Formula	Symmetry	Theory	Remark	Theoretical band gap E_g [eV]	expt.
Na(NH3)I	P21/m	hybrid DFT (HSE06)	-	4.6	-
TiRhIr intermetallic	P63/mmc, no. 194	DFT (r2SCAN)	-	0.0	-
C18H18N8NiO2	P-1, no. 2	r2SCAN+rVV10	-	3.0	-
gold gallium selenide AuGa2Se4	P-42m, no. 111	r2SCAN+rVV10	-	0.0	-
GaAgTeS	I212121, no. 24	GW (G₀W₀@r2SCAN)	-	1.7	-
Ca3Al2N4	P21/c	hybrid DFT (HSE06)	-	3.4	-
terbium holmium chloride TbHoCl3	C2/m, no. 12	hybrid DFT (HSE06)	4f levels left out	1.2	-
BaAg2SiSe4	I-42m	hybrid DFT (HSE06)	-	1.2	band gap = 1.83 eV (tetragonal)
K3NaCe3S8	R-3m	r2SCAN+rVV10	-	1.1	-
sodium strontium mercury antimonide Na2SrHgSb2	Pmc21, no. 26	r2SCAN+rVV10	-	0.1	-
europium aluminum arsenide Eu3Al2As4	C2/c, no. 15	hybrid DFT (HSE06)	-	0.8	-
SrB2O4	Cc	hybrid DFT (HSE06)	-	7.5	-
potassium scandium hafnium selenide K2Sc2HfSe6	C2/m, no. 12	hybrid DFT (HSE06)	-	2.0	-
rubidium magnesium arsenide Rb2Mg5As4	Cmcm, no. 63	hybrid DFT (HSE06)	-	2.1	-
PdAu2In2 intermetallic	R-3m, no. 166	hybrid DFT (HSE06)	-	0.0	-
sodium neodymium terbium sulfide Na3NdTb2S6	C2/m, no. 12	hybrid DFT (HSE06)	4f levels left out	3.1	-
Tl2PtBr2Cl4	I4/mmm	hybrid DFT (HSE06)	-	2.1	-
BiPbS2F	P4/nmm, no. 129	r2SCAN+rVV10	-	1.2	-
K3LiPu2Se6	C2/m	hybrid DFT (HSE06)	-	1.3	-
CaMnP2O8	P-3, no. 147	hybrid DFT (HSE06)	-	3.3	-
rubidium protactinium neptunium selenide Rb3PaNp2Se6	C2/m, no. 12	r2SCAN+rVV10	-	0.0	-
zinc scandium sulfide ZnSc2S4	Pnma, no. 62	hybrid DFT (HSE06)	-	2.7	ZnSc2S4 (Fd-3m): optical gap = 2.1 eV (at 300 K, by optical measurement)
CaRb2P4O12	I-4, no. 82	hybrid DFT (HSE06)	-	7.6	-
calcium iron germanide CaFeGe	P4/nmm, no. 129	hybrid DFT (HSE06)	-	0.4	-